First-principles data

When Au (fcc, Fm-3m) at ambient pressure is measured, the resistivity is 2.2 μΩ cm (293 K). We ran r2SCAN on face-centered cubic gold (pressure: 4 GPa) and found that its bulk resistivity at room temperature is 2.4 μΩ·cm.

When TiRhAl2 (P3m1) (lattice parameters set to TiAgAl2 values) is calculated with PBEsol (remark: doubtful), the bulk resistivity at room temperature is 112.9 μΩ·cm.

We ran r2SCAN on TaRu2Al (P4/mmm) and found that its bulk resistivity at room temperature is 10.8 μΩ·cm.

We ran PBEsol on Ta2VN3 (P-62m) and found that its bulk resistivity at room temperature is 20.9 μΩ·cm.

As measured, Cd (P63/mmc) has a resistivity of 6.83 μΩ cm (273 K). When hcp cadmium metal (P6_3/mmc) is calculated with PBEsol, the bulk resistivity at room temperature is 10.1 μΩ·cm.

When TiMoN2 (P63/mmc) is calculated with PBEsol, the bulk resistivity at room temperature is 70.9 μΩ·cm.

When unstrained TiC (face-centred cubic, Fm-3m) is measured, the resistivity is 68 μΩ cm (298 K). We ran PBEsol on rock-salt titanium monocarbide (Fm-3m) (+0.8% equibiaxial strain in (001)) and found that its bulk resistivity at room temperature is 13.2 μΩ·cm.

When rock-salt LaSb (Fm-3m) (-2% biaxial strain in the (001) plane) is calculated with PBEsol (remark: doubtful), the bulk resistivity at room temperature is 33.5 μΩ·cm.

We ran r2SCAN on cubic Laves phase LuAl2 (Fd-3m) and found that its bulk resistivity at room temperature is 21.5 μΩ·cm.

When Nb2VN3 (P-6m2) is calculated with PBEsol (remark: doubtful), the bulk resistivity at room temperature is 31.7 μΩ·cm.

We ran PBEsol on ZrNbSi2 (R-3m) and found that its bulk resistivity at room temperature is 53.0 μΩ·cm.

Experimentally, RuAl (Pm-3m) at ambient pressure has a resistivity of 14.3 μΩ cm (polycrystal, 300 K, van der Pauw). When CsCl-type ruthenium aluminide (pressure: 10 GPa) is calculated with r2SCAN, the bulk resistivity at room temperature is 6.0 μΩ·cm.